Calculated properties

When Ni3In (P63/mmc) (at 600 K) is calculated with r²SCAN (remark: metallic, and in good metals electrons carry most of the heat; the lattice part leaves out scattering by electrons, so may be too high), the κ<sub>L</sub> along a is 2.1 W/mK, the b-axis lattice thermal conductivity is 2.1 W/mK and the LTC along the c-axis is 3.4 W/mK.
As measured, SmOBr (P4/nmm) has a volume of 20.50 Å³/atom (diffraction). When tetragonal samarium oxybromide (P4/nmm) is calculated with r²SCAN+rVV10, the volume per atom is 20.5 Å³/atom.